Calculated properties

GaAl$_{5}$N$_{6}$ in P3m1, No. 156 / B3LYP / calculated largest energy gap near the Fermi level: 5.134 eV / calculated HOMO-LUMO energy gap ΔE$_{HL}$: 5.134 eV
GaAlN2 in Cm / PBE0@PBE / calculated largest energy gap near the Fermi level: 4.715 eV / calculated HOMO-LUMO energy gap ΔE$_{HL}$: 4.715 eV
GaAl2N3 in Cm, Zn substituting for Ga (site 2 of 2), 1 in 6 / DFT (r2SCAN) / calculated largest energy gap near the Fermi level: 3.397 eV / calculated HOMO-LUMO energy gap ΔE$_{HL}$: 0.000 eV [measured: GaAl2N3 (alloy, P63mc): band gap 4.87 eV (film, optical transmittance and reflectance)]
B$_{2}$NP in R3m, No. 160, V$_{P}^{0}$ defect, 28-atom cell / hybrid DFT (HSE06) / calculated largest energy gap near the Fermi level: 1.591 eV / calculated HOMO-LUMO energy gap ΔE$_{HL}$: 1.591 eV / total magnetic moment per cell: 1 μ_B / highest spin moment of any atom: 0.380 μ_B
defect chalcopyrite zinc thiogallate / HSE06@PBE / calculated largest energy gap near the Fermi level: 3.465 eV / calculated HOMO-LUMO energy gap ΔE$_{HL}$: 3.465 eV
Li2O in Fm-3m, neutral O vacancy, 24-atom cell / DFT (PBEsol) / calculated largest energy gap near the Fermi level: 2.194 eV / calculated HOMO-LUMO energy gap ΔE$_{HL}$: 1.893 eV [measured: undoped Li2O (Fm-3m): optical gap 6.6 eV (optical absorption)]
WMoSSe$_{3}$ in P3m1, No. 156, Bi$_{Mo}$ defect, 1 in 4 / DFT (PBEsol) (remark: doubtful) / calculated largest energy gap near the Fermi level: 0.432 eV
MgCd$_{4}$ZnTe$_{6}$ in Cm, No. 8, Al$_{Cd}$ defect (site 4 of 4), 1 in 12 / DFT (PBE) / calculated largest energy gap near the Fermi level: 0.824 eV / calculated HOMO-LUMO energy gap ΔE$_{HL}$: 0.000 eV
willemite-II silicon nitride, Ga$_{Si}$ defect, 8.33% Ga / DFT (PBE) (remark: doubtful) / calculated largest energy gap near the Fermi level: 3.877 eV [measured: undoped Si3N4 (amorphous): band gap 5.0 eV (stoichiometric)]
sodium indate (NaInO$_{2}$) in R$\bar{3}$m, No. 166 / DFT (PBEsol) / calculated largest energy gap near the Fermi level: 1.992 eV / calculated HOMO-LUMO energy gap ΔE$_{HL}$: 1.992 eV [measured: band gap 3.9 eV (powder)]
InGa$_{2}$P$_{2}$As in Imm2, No. 44, Sn$_{As}$ defect, 1 in 5 / DFT (PBEsol) / calculated largest energy gap near the Fermi level: 0.242 eV / calculated HOMO-LUMO energy gap ΔE$_{HL}$: 0.000 eV
Ge$_{3}$Si$_{3}$N$_{8}$ in P$\bar{6}$, No. 174 / hybrid DFT (HSE06) / calculated largest energy gap near the Fermi level: 4.583 eV / calculated HOMO-LUMO energy gap ΔE$_{HL}$: 4.583 eV